Simulation summary

Calculations on kesterite-type ZnCu2GeS4 ((110)-plane biaxial strain: -1.5%) with LDA yield a theoretical smallest direct gap of 0.706 eV. When unstrained ZnCu2GeS4 (kesterite, I-4) is measured, the band gap is 1.85 eV (direct). With HSE, we obtain for cubic InTlFr2Cl6 (Fm-3m) a theoretical smallest direct gap of 4.279 eV. Calculations on Cd5SeTe4 (R3m) with r2SCAN0 yield a theoretical smallest direct gap of 2.123 eV. Measurements on Cd5SeTe4 (alloy, F-43m) find a band gap of 1.43 eV (photoluminescence). With M06-SX, we obtain for orthorhombic CdGePAs (I212121) a theoretical smallest direct gap of 1.204 eV. With DD-r2SCANH, we obtain for trigonal Ca3S2Te (P-3m1) ((0001)-plane biaxial strain: -2.25%) a theoretical smallest direct gap of 3.220 eV. With HSE, we obtain for rhombohedral ordered In0.5Al0.5N (R3m) a theoretical smallest direct gap of 1.669 eV. Measurements on In0.5Al0.5N (alloy, wurtzite, P63mc) find an optical gap of 2.56 eV (film, sputtered on sapphire, degenerate n-type 10^20-10^21 cm-3, Burstein-Moss shifted). With HISS, we obtain for orthorhombic TiZrMgO5 (Cmc21) (pressure: 2 GPa) a theoretical smallest direct gap of 5.952 eV. Calculations on SnGeO4 (Pmmm) (+3% uniaxial strain along [100]) with r²SCAN yield a theoretical smallest direct gap of 1.341 eV. Calculations on monoclinic Rb4HClBr2 (P2/m) ([001] axis strained uniaxially by -1%) with HSE yield a theoretical smallest direct gap of 4.706 eV, an energy relative to the unstrained cell of 0.184 meV/atom and a uniaxial stress, positive in tension of -0.155 GPa. Calculations on rhombohedral Al2GaInN4 (R-3m) ((0001)-plane biaxial strain: +1%) with RS-DDH yield a theoretical smallest direct gap of 3.683 eV. Calculations on orthorhombic CdSr2Sb2 (Cmc21) ([001] axis strained uniaxially by -0.5%) with AM05 yield a theoretical smallest direct gap of 0.686 eV. With HSE, we obtain for cubic ZrAg3NaSe4 (P-43m) ((111)-plane biaxial strain: -1%) a theoretical smallest direct gap of 2.671 eV.